DFT results

L12 Fe3Ni [Pm-3m], (111) slab, t_film = 8.3 Å
functional: WC
theoretical band gap Eg: 0.00 eV

WRuO4 [Cmmm], (010) slab, t_film = 13.7 Å
functional: DFT-r2SCAN
electronic density of states near the Fermi level (within about 0.2 eV): 0.393 states/eV per atom

AlSb [F-43m], (110) surface, 8.8 Å film
functional: DFT-r2SCAN
theoretical band gap Eg: 1.03 eV
lab value: bulk AlSb (zincblende, F-43m): band gap 1.6 eV (0 K)

NbWO4 [Cmmm], (100) slab, t_film = 10.5 Å
functional: DFT (LDA)
E_vac − EF: 4.83 eV

CrVO4-type indium phosphate [Cmcm]
functional: DFT-PBEsol
maximum zone-centre phonon frequency ω_max of the modelled cell: 1127 cm-1

1T-vanadium ditelluride, 2D sheet, 2-layer stack
functional: PBE+D3(BJ)
E_vac − EF: 4.57 eV
lab value: VTe2 (P-3m1): work function 4.7 eV (film, 1 layer, (001) face, 300 K, synchrotron photoemission)

H5As2PO10 [P-1]
functional: DFT-r2SCAN
remark: doubtful: it includes the strain energy of another functional's geometry
mixing energy relative to H5As3O10 and H5P3O10 in the P-1 structure: 52.81 meV/atom

In2PAs [Pmn21], (100) surface, 8.6 Å film
functional: DFT-PBEsol
remark: doubtful: it includes the strain energy of another functional's geometry
surface energy: 0.58 J m⁻²

LaCu2Si2 [I4/mmm], (100) slab, t_film = 6.2 Å
functional: r²SCAN+rVV10
remark: doubtful: it includes the strain energy of another functional's geometry
surface energy: 1.74 J m⁻²

boron nitride [P-6m2]
functional: DFT-PBE
remark: doubtful: it includes the strain energy of another functional's geometry
formation energy per atom: -1.27 eV atom⁻¹
lab value: BN (hexagonal, P63/mmc): formation enthalpy -254.4 kJ/mol (298 K)

HfNb2CN2 [P-3m1]
functional: revPBE
electronic density of states near the Fermi level (within about 0.4 eV): 0.362 states/eV per atom

Li2Ga, slab model of the (010) surface, about 9 Å thick, with cadmium in place of the outermost lithium
functional: DFT-PBE
E_vac − EF: 4.09 eV

WMoTe4 [Pmn21], sheet, 2 layers
functional: PBE+D3(BJ)
E_vac − EF: 4.39 eV

ZrNbZn2 [Amm2], (010) surface, 4.7 Å film
functional: DFT-PBE
surface energy: 1.47 J m⁻²

W4NbMoC6 [Cm]
functional: SevenNet-l3i5 (machine-learned potential)
G_VRH: 170.2 GPa
Hill-averaged Young's modulus: 437.9 GPa
maximum zone-centre phonon frequency ω_max of the modelled cell: 712.4 cm-1
mixing energy relative to W2MoC3 and W2NbC3 in the Cm structure: -3.636 meV/atom
Poisson's ratio from the Hill-averaged bulk and shear moduli: 0.287
longitudinal wave speed cL in a polycrystal: 6.640 km s⁻¹

RbNaTiO3 [C2/c]
functional: DFT-PBEsol
unit-cell edge length a: 5.864 Å
unit cell dimension b: 11.01 Å
unit cell dimension c: 5.518 Å
mass per unit volume: 3.819 g/cc
mean distance to the closest neighbouring atom: 2.088 Å
β angle of the conventional unit cell: 93.70 °
lab value: a = 5.903, b = 10.984, c = 5.551 Å (powder, Guinier-Simon X-ray diffraction, on the paper's own axes)

chalcopyrite BeSnP2, (110) slab, t_film = 5.7 Å
functional: HSE06@PBE
EA: 5.09 eV

WGeSi [P4/nmm]
functional: DFT-PBEsol
V/N: 14.2 Å³/atom

CeZrO2S2 [R3m], 2D sheet, 1L
functional: SevenNet-l3i5+D3(BJ) (machine-learned potential)
formation energy per atom: -2.48 eV atom⁻¹

anatase titanium dioxide, (110) slab, t_film = 4.0 Å
functional: WC
remark: doubtful: it includes the strain energy of another functional's geometry
surface energy: 1.53 J m⁻²
lab value: TiO2 (anatase, I41/amd): mean surface energy 0.74 J/m² (anhydrous surface)

sodium lanthanum oxide [R-3m], (11-20) slab, t_film = 5.4 Å
functional: DFT-PBE
IP: 3.35 eV

B2 ScRu
functional: LDA (VWN)
electronic density of states near the Fermi level (within about 0.2 eV): 0.890 states/eV per atom
Fermi-surface average of vF: 5.353 10⁵ m/s

ScSbSeTe2 [R3m], sheet, 1 layer
functional: LAK
remark: doubtful
IP: 5.20 eV

GeSiO4 [P-421m]
functional: HSE06@PBE
theoretical band gap Eg: 4.72 eV

CSi3 [P3m1], (11-20) slab, t_film = 8.5 Å
functional: DFT (LDA)
remark: doubtful: it includes the strain energy of another functional's geometry
surface energy: 1.01 J m⁻²

Hf2S3Se, sheet
functional: WC
EA: 5.09 eV

CoNbO4 [C2/m], (100) slab, t_film = 5.8 Å
functional: PET-MAD-S 1.6 (machine-learned potential)
surface energy: 1.01 J m⁻²

B2 iron monoaluminide, (110) slab, t_film = 4.1 Å
functional: DFT-PBE
E_vac − EF: 4.41 eV

SrAg2Ga [R-3m]
functional: DFT-r2SCAN
unit-cell edge length a: 4.576 Å
unit cell dimension c: 16.16 Å

rorisite (CaFCl) [P4/nmm]
functional: DFT-PBE
G_VRH: 22.34 GPa
Hill-averaged Young's modulus: 57.74 GPa
elastic constant C11: 95.64 GPa
elastic constant C12: 32.08 GPa
elastic constant C13: 38.80 GPa
elastic constant C33: 42.72 GPa

In3AlGa2S6, sheet
functional: DFT-PBE
remark: doubtful
IP: 6.50 eV

SnZnS2 [R3m], 2D sheet, 1L
functional: PBE0@PBE
remark: doubtful
EA: 3.78 eV